{"formula": "simple cubic arsenic", "xc": "r²SCAN", "volume [A^3/atom]": 20, "measured": "As (R-3m): volume 21.33 Å³/atom (78 K, diffraction)"}
{"formula": "antifluorite lithium sulfide", "sg": "Fm3̄m", "xc": "r²SCAN+D4", "volume [A^3/atom]": 15, "measured": "volume 15.62 Å³/atom (diffraction)"}
{"formula": "MgZnO₂", "sg": "Cm", "xc": "SevenNet-l3i5 (machine-learned potential)", "volume [A^3/atom]": 12}
{"formula": "TaSn₂S₃Se₃", "sg": "P3m1", "case": "at a pressure of 1 GPa", "xc": "optB88-vdW", "volume [A^3/atom]": 23}
{"formula": "germanium antimonide", "sg": "Fm3̄m", "xc": "GGA-PBE", "volume [A^3/atom]": 25}
{"formula": "TiHf₃C₃N", "sg": "R3m", "case": "biaxial ε∥ = +2%, (0001) plane", "xc": "GGA-PBE", "volume [A^3/atom]": 12}
{"formula": "rock-salt ZrN", "sg": "Fm-3m", "xc": "GGA-PBEsol", "volume [A^3/atom]": 12, "measured": "volume 11.99 Å³/atom (diffraction)"}
{"formula": "bismuth telluride", "sg": "R3̄m", "case": "biaxial ε∥ = +0.8%, (0001) plane", "xc": "PET-OMAD-S+D3(BJ) (machine-learned potential)", "volume [A^3/atom]": 32, "measured": "unstrained Bi2Te3 (R-3m): volume 33.87 Å³/atom (diffraction)"}
{"formula": "Al₃InP₄", "sg": "P4̄3m", "xc": "PBE+D3", "volume [A^3/atom]": 22}
{"formula": "NaScHf2O6", "sg": "Pmm2", "case": "at 3 GPa", "xc": "GGA-PBEsol", "volume [A^3/atom]": 13}
{"formula": "Pd4AuCuSn2", "sg": "Amm2", "xc": "LDA", "volume [A^3/atom]": 16}
{"formula": "β-silver telluride", "sg": "P2₁/c", "xc": "r²SCAN", "volume [A^3/atom]": 23, "measured": "volume 22.61 Å³/atom (diffraction)"}
{"formula": "hcp yttrium", "xc": "GGA-PBEsol", "volume [A^3/atom]": 31, "measured": "volume 33.01 Å³/atom (diffraction)"}
{"formula": "Li₂NiP₂O₇", "sg": "Imma", "xc": "PBE+U", "volume [A^3/atom]": 12}
{"formula": "cubic lanthanum aluminate", "case": "under uniaxial strain of -4.5% in the [111] direction", "xc": "GGA-PBEsol", "volume [A^3/atom]": 11, "measured": "unstrained LaAlO3 (Pm-3m): volume 11.08 Å³/atom (diffraction)"}
{"formula": "PbGeAs₂", "sg": "R3m", "xc": "PBE+D3(BJ)", "volume [A^3/atom]": 30}
{"formula": "Ga₂PAs", "sg": "Cm", "case": "biaxial ε∥ = -3%, (100) plane", "xc": "GGA-PBEsol", "volume [A^3/atom]": 20}
{"formula": "Cd3F2Br2Cl2", "sg": "Fmmm", "case": "+2% uniaxial strain along [010]", "xc": "GGA-PBEsol", "volume [A^3/atom]": 28}
{"formula": "RuCo₃NiSi₁₀", "sg": "Cm", "case": "under uniaxial strain of +1% in the [010] direction", "xc": "PET-OMat-S (machine-learned potential)", "volume [A^3/atom]": 13}
{"formula": "KLaNb₂O₆", "sg": "P4/mmm", "xc": "r²SCAN", "volume [A^3/atom]": 13}
{"formula": "Na2CO3", "sg": "C2/m", "xc": "revPBE+D3", "volume [A^3/atom]": 12, "measured": "volume 11.39 Å³/atom (110 K, diffraction)"}
{"formula": "Sr₂BiTaO₆", "sg": "Amm2", "case": "biaxial ε∥ = +2%, (010) plane", "xc": "SevenNet-0 (machine-learned potential)", "volume [A^3/atom]": 18}
{"formula": "NbTaC2", "sg": "P4/mmm", "xc": "r²SCAN+rVV10", "volume [A^3/atom]": 11}
{"formula": "HfZr₂Ti₂N₅", "sg": "R3̄m", "case": "biaxial ε∥ = -0.8%, (0001) plane", "xc": "GGA-PBEsol", "volume [A^3/atom]": 11}